formula & space group & system & functional & remark & computed lowest direct band-gap energy E$_{dir}$ [eV] & measured \\
\hline
CuPt-type In$_{0.5}$Ga$_{0.5}$P & - & ε$_{biax}$ = +1.5% in the (0001) plane & GLLB-SC & - & 1.349 & unstrained In0.5Ga0.5P (CuPt-ordered, R3m): band gap = 1.8 eV (298 K, approximate, spontaneously ordered sample) \\
hexagonal ZnTe & P6$_3$mc, #186 & +1% strain applied along the [0001] axis & r²SCANh & - & 2.461 & unstrained ZnTe (F-43m): band gap = 2.26 eV \\
trigonal SiH & P-3m1, #164 & ε$_{biax}$ = -2% in the (0001) plane & HSE06@PBE & - & 3.016 & - \\
SnZrS$_4$ & - & 2D form, same cell size and shape as ZrSnSe$_4$ & GGA-PBE & - & 0.761 & - \\
SnBa$_2$GeTe$_4$ & - & 2D form & HSE06@PBE & - & 0.656 & - \\
monoclinic KP$_2$BiSe$_6$ & P2$_1$, #4 & - & HSE06@PBE & - & 2.725 & - \\
B-Ta$_2$O$_5$ & - & - & HSE06@PBE & - & 5.102 & Ta2O5 (Amm2): band gap = 4.0 eV (powder, diffuse reflectance) \\
orthorhombic ZrS$_2$ & Pca2$_1$, #29 & +1.5% strain applied along the [100] axis & HSE06@PBE & - & 2.232 & - \\
PbTi2SiO6 & P4mm & on the lattice of PbTi2GeO6 & r²SCAN & - & 1.111 & - \\
Na2MoO4 & Fd-3m & +1% uniaxial strain along [001] & HSE06@PBE & - & 6.345 & unstrained Na2MoO4 (Fd-3m): optical gap = 4.57 eV (absorption edge from [F(R)hv]^2 plot, UV-Vis diffuse reflectance) \\
tetragonal NbBa$_2$ScO$_6$ & P4/mmm, #123 & - & B3LYP & - & 2.238 & - \\
SrTiO3 & Pm-3m & on the lattice of SrMnO3 & r²SCAN & - & 2.791 & unstrained SrTiO3 (Pm-3m): smallest direct gap = 3.74 eV (photoelectrolysis quantum efficiency) \\
trigonal ordered Hf$_{0.5}$Zr$_{0.5}$S$_2$ & P-3m1, #164 & -2.4% strain applied along the [1-100] axis & HSE06@PBE & - & 2.508 & - \\
TiHfO4 & Cmmm & -1.6% biaxial strain in the (001) plane & HSE06 & - & 3.964 & - \\
Cd2SeTe & R3m & - & RPBE & - & 0.281 & - \\
ε-FeSi & P213 & -3% uniaxial strain along [001], other dimensions held & HSEsol & doubtful: the step to a band edge, which was taken from another method's bands, may not hold here & 1.282 & unstrained FeSi (P213): smallest direct gap = 0.08 eV (single crystal, 4.2 K, infrared reflectivity and THz spectroscopy) \\